How well do first-principles methods describe YV4Cu3O12 (Im-3)?

Lattice constant a: calculated: r2SCAN 7.289 Å | expt.: 7.288 Å (polycrystal)